{"formula": "GaBPSb", "sg": "P3m1", "xc": "LDA", "orientationally averaged effective hole mass (harmonic average) [m_0]": 0.240}
{"formula": "Pb2MoWO8", "sg": "I-4", "xc": "PET-OMAD-S (machine-learned potential)", "cell volume per atom [Å^3/atom]": 14.8}
{"formula": "B2 PdCu", "case": "-1.2% biaxial strain in the (001) plane", "measured": "unstrained PdCu (Pm-3m): volume 13.34 Å³/atom (diffraction)", "xc": "PBEsol", "cell volume per atom [Å^3/atom]": 13.0}
{"formula": "gray tin (Sn)", "case": "+1.6% biaxial strain in the (110) plane", "xc": "r²SCAN+SOC", "D(E) averaged from about 0.2 eV below to about 0.2 eV above EF [states/eV per atom]": 0.051}
{"formula": "HfTaNbN3", "sg": "I4mm", "xc": "PET-MAD-S 1.6 (machine-learned potential)", "cell volume per atom [Å^3/atom]": 11.1}
{"formula": "Zr2TaNbN4", "sg": "P-6m2", "xc": "MACE-MPA-0 (machine-learned potential)", "second-order elastic constant C44 [GPa]": 135.9, "ν_VRH": 0.281, "longitudinal wave speed cL in a polycrystal [km/s]": 7.365, "transverse sound velocity vt of the polycrystalline aggregate [km/s]": 4.063, "Debye temperature from elastic constants [K]": 599.2}
{"formula": "rocksalt CsI", "measured": "CsI (Pm-3m): bulk modulus 12.7 GPa (single crystal, 300 K, from single-crystal elastic constants)", "xc": "LDA", "bulk elastic modulus [GPa]": 13}
{"formula": "defect chalcopyrite CdAl2S4", "sg": "I-4", "measured": "highest zone-centre phonon 447 cm⁻¹ (at room temperature, by Raman scattering, on a single crystal)", "xc": "PBEsol", "remark": "without LO-TO splitting", "highest-frequency Γ mode without LO–TO splitting [cm-1]": 446}
{"formula": "BaMg2P2", "sg": "P-3m1", "xc": "LDA", "theoretical band gap [eV]": 0.99}
{"formula": "L21 ScAu2In", "measured": "volume 18.73 Å³/atom (diffraction)", "xc": "PET-OMAD-S (machine-learned potential)", "cell volume per atom [Å^3/atom]": 18.6}
{"formula": "BN", "sg": "F-43m", "case": "-3% uniaxial strain along [110], other dimensions held", "measured": "BN (hexagonal (h-BN), P63/mmc): smallest direct gap 6.4 eV (film, 300 K, photocurrent spectroscopy)", "xc": "PBEsol", "theoretical minimum direct band gap [eV]": 8.341}
{"formula": "Li3Au", "sg": "Fm-3m", "measured": "a = 6.302 Å (Fe3Al type (D0_3))", "xc": "PBEsol", "calculated density [g/cm³]": 6.038, "average nearest-neighbor distance ⟨dNN⟩ [Å]": 2.689, "cell length a [Å]": 6.211, "avg. NN distance at the Au site (8 neighbors) [Å]": 2.689}